{"formula": "ScBiSe2Te", "case": "sheet, two layers, parallel, Te over a deeper Se", "xc": "r2SCAN", "remark": "doubtful", "electron affinity [eV]": 6.5}
{"formula": "FeCoB2", "sg": "Pmn2_1, #31", "xc": "PBE", "density of states within about 0.4 eV of the Fermi level [states/eV per atom]": 0.673, "largest spin moment on one atom [μB]": 1.254}
{"formula": "low-cristobalite gallium orthophosphate", "xc": "PBE", "volume [Å³ per atom]": 14, "observed": "volume = 13.89 Å³/atom (diffraction)"}
{"formula": "HfZrTaNbSe8", "sg": "P2/m", "case": "1 + 1 superlattice", "xc": "r2SCAN", "density of states within about 0.4 eV of the Fermi level [states/eV per atom]": 0.412}
{"formula": "Ga2AlBN2As2", "sg": "Pc, #7", "case": "m/n superlattice, m = 2, n = 2", "xc": "SevenNet-l3i5 (machine-learned potential)", "shear modulus (Hill average) [GPa]": 27.03, "Young's modulus (Hill average) [GPa]": 72.24}
{"formula": "Ta2NbVC4", "sg": "P-6m2, #187", "case": "m/n superlattice, m = 2, n = 2", "xc": "PBE", "net moment [μB per atom]": 0.1}
{"formula": "LiAgF", "sg": "P2/m, #10", "case": "m/n superlattice, m = 1, n = 1", "xc": "PBEsol", "volume [Å³ per atom]": 13}
{"formula": "MnFeCo2Pt2Ni2", "sg": "Pmmm, #47", "case": "m/n superlattice, m = 2, n = 2", "xc": "BLYP", "net moment [μB per atom]": 1.5}
{"formula": "B2 MgAu", "sg": "Pm-3m, #221", "xc": "MS2", "volume [Å³ per atom]": 17, "observed": "volume = 17.48 Å³/atom (diffraction)"}
{"formula": "ZrTiCr2N4", "sg": "P4/mmm, #123", "case": "m/n superlattice, m = 1, n = 1", "xc": "PET-OMat-S (machine-learned potential)", "volume [Å³ per atom]": 10}
{"formula": "Sn2ZrRuO6", "sg": "R3m, #160", "xc": "MACE-MPA-0 (machine-learned potential)", "elastic constant C11 [GPa]": 171.3, "elastic constant C12 [GPa]": 107.9, "elastic constant C13 [GPa]": 80.23, "elastic constant C33 [GPa]": 163.3, "elastic constant C44 [GPa]": -195.1, "highest zone-centre vibration of the computed cell [cm⁻¹]": 726.5}
{"formula": "TaNbPSbS2", "sg": "Pm", "case": "2 + 2 superlattice", "xc": "revPBE", "remark": "doubtful: the average over energy may be far from the value at the Fermi level itself, and can even change the other way", "density of states within about 0.4 eV of the Fermi level [states/eV per atom]": 0.379}